orthorhombic B2NP (space group Cmm2, #35) / r2SCAN+D3(BJ) / average volume per atom: 13 Å3/atom
orthorhombic In6P5As (space group C222, #21), +2.4% biaxial strain in the (001) plane, other dimensions held / r2SCAN+D3(BJ) / m_e*: 0.04 mₑ
KNbS3 (space group R3m) / LDA / average volume per atom: 22 Å3/atom
NiGeSTe (space group R3m) / PET-OMat-S (machine-learned potential) / average volume per atom: 19 Å3/atom
monoclinic Ti2MgP2O10 (space group P21/c, #14) / PBEsol / calculated smallest direct gap: 3.360 eV; vs experiment: band gap = 3.37 eV (powder, diffuse reflectance)
trigonal ordered InP0.5Sb0.5 (space group P3m1, #156), -3.6% biaxial strain in the (10-10) plane / PBEsol / mean density of states in a window of roughly ±0.2 eV centred on E_F: 0.054 states/eV per atom / strain energy E_s: 24.98 meV/atom / mean in-plane normal stress in the tension-positive convention: -3.586 GPa
tetragonal RuO2 (space group I41/amd, #141) / PBEsol / ρ_calc: 6.221 g/cm3 / average nearest-neighbor distance: 1.961 Å / unit-cell edge length a: 3.808 Å / unit-cell edge length c: 9.799 Å / closest interatomic contact involving ruthenium: 1.961 Å; vs experiment: RuO2 (tetragonal, P42/mnm): density = 7200 kg/m³
Al4P3Sb (space group Amm2), on the lattice of Al4P3As / HSE06 / calculated band gap: 0.8 eV
triclinic Sn3Si2GeS12 (space group P1, #1) / PBE (remark: doubtful) / m_e*: 1.05 mₑ
trigonal In2LuScO6 (space group P-3m1, #164) / WC (remark: doubtful: it includes the strain energy of another functional's geometry) / E_form: -2.6 eV per atom
orthorhombic Al2GaBSb4 (space group Pmm2, #25) / PBEsol / lowest zone-center optical phonon frequency (negative if imaginary): 45.98 1/cm
orthorhombic La2Si2O7 (space group Cmc21, #36) / PBEsol (remark: doubtful) / orientationally averaged effective hole mass (harmonic average): 2.946 mₑ